DFT results

We ran DFT-PBE on LaRu₂As₂ (space group I4/mmm) and found that its D(E) averaged from about 0.2 eV below to about 0.2 eV above EF is 0.530 states/eV per atom, its intraband plasma frequency ωp (isotropic average) is 4.041 eV, its Drude ħω_p (ab-plane component) is 3.159 eV, its c-axis unscreened plasma energy is 5.389 eV, its ρ0λ averaged over transport directions is 15.06 10⁻¹⁶ Ω m² and its basal-plane ρλ is 23.63 10⁻¹⁶ Ω m².
When a sheet of WMo3O12 (+0.5% uniaxial strain in its plane, at right angles to a shortest lattice vector) is calculated with HSEsol (remark: doubtful), the EA is 8.0 eV.
We ran DFT (LDA) on AlGaAs2 (space group P1) (remark: doubtful: it includes the strain energy of another functional's geometry) and found that its energy relative to the P3m1 ordering is 0.425 meV/atom.
We ran WC on NaCl-type SrS (+3% uniaxial strain along [001], other dimensions held) and found that its lowest zone-centre optic mode frequency (negative when imaginary) is 151.6 cm-1.
We ran DFT-PBEsol on CoNiTi₂O₆ (space group R3) and found that its ΔEf is -2.2 eV per atom.
We ran DFT-PBE on InBO₃ (space group Pmmn) and found that its effective mass of electrons is 0.39 m₀.
We ran BLYP+U on NiHgF3 (space group Pm-3m) (spins alternating (110) planes) and found that its D(E) averaged from about 0.4 eV below to about 0.4 eV above EF is 0.345 states/eV per atom and its largest atomic spin magnetic moment is 1.862 μB.
When Mg3SSe2 (space group Imm2) is calculated with PET-MAD-S 1.6 (machine-learned potential) (remark: without LO-TO splitting), the highest phonon wavenumber at q = 0 (without LO–TO splitting) is 335 cm-1.
We ran DFT-PBE on LiRuF₆ (space group R-3) and found that its magnetic moment per atom is 0.4 μB/atom.
We ran DFT-PBEsol on BeCd₂Te₃ (space group P3m1) and found that its calculated density is 5.676 g/cm^3, its mean nearest-neighbour (NN) spacing is 2.622 angstrom, its unit cell dimension a is 4.372 angstrom, its lattice constant c is 10.90 angstrom and its average distance from the Be site to its 4 nearest neighbors is 2.561 angstrom.
We ran vdW-DF-cx on MgHfO₃ (space group R3m) (on the lattice of MgTiO3) and found that its mh* (harmonic average over directions) is 1.520 m₀.
We ran SCAN on PbAl2ZrO6 (space group P4/mmm) and found that its elastic constant C33 is 374.2 GPa, its elastic constant C44 is 151.7 GPa, its Poisson's ratio (Voigt–Reuss–Hill average) is 0.236, its polycrystalline longitudinal elastic wave velocity vl is 7.457 km s⁻¹, its shear sound speed (polycrystalline) is 4.384 km s⁻¹ and its θD from the mean sound velocity is 670.0 K.
When TiO₂(B) (space group C2/m) (-3% biaxial strain in the (001) plane) is calculated with SevenNet-0 (machine-learned potential), the volume per atom is 12 Å³/atom. As measured, unstrained TiO2 (P42/mnm) has a volume of 10.39 Å³/atom (300 K, diffraction).
We ran RPBE on LiBaGaP2 (space group I-4m2) and found that its calculated electronic band gap is 0.7 eV.
When PtPd₂NiSi₄ (space group Pm) (+2.25% uniaxial strain along [010], other dimensions held) is calculated with DFT-PBEsol, the D(E) averaged from about 0.2 eV below to about 0.2 eV above EF is 0.298 states/eV per atom.
We ran HSEsol on W3MoSe8 (space group Pmm2) (+1.5% biaxial strain in the (010) plane) and found that its calculated min. direct gap is 1.671 eV.
We ran rSCAN on PbCaTiSnO₆ (space group F-43m) (remark: doubtful: it includes the strain energy of another functional's geometry) and found that its ΔEf is -2.5 eV per atom.
We ran DFT (LDA) on GeSi₂ (space group P-3m1) (-2% biaxial strain in the (0001) plane) and found that its lowest zone-centre optic mode frequency (negative when imaginary) is 74.01 cm-1.
When WNbSi₄ (space group P4/mmm) is calculated with MACE-MPA-0 (machine-learned potential), the volume per atom is 14 Å³/atom.
When BaTiO₂S (space group Pm) (-2.4% uniaxial strain along [010]) is calculated with DFT-r2SCAN, the mh* (harmonic average over directions) is 0.693 m₀.
When Li3Ni11As7 (space group Pm) is calculated with DFT-PBE, the unit cell dimension a is 9.330 angstrom, the b lattice parameter is 3.723 angstrom, the lattice constant c is 9.336 angstrom and the conventional unit-cell parameter β is 119.5 deg.
When Ta3NbC4 (space group Cmmm) (-1.5% uniaxial strain along [001]) is calculated with DFT-PBE, the D(E) averaged from about 0.2 eV below to about 0.2 eV above EF is 0.327 states/eV per atom and the σ_uniaxial (tensile > 0) is -7.972 GPa.
We ran HSE06@PBE on ordered Hf₀.₅Zr₀.₅S₂ (space group P2/m) (+2.25% shear strain between [010] and [100]) and found that its calculated min. direct gap is 1.820 eV.
When MgO is calculated with DFT-PBE, the calculated electronic band gap is 4.5 eV. Experimentally, it has a band gap of 7.83 eV.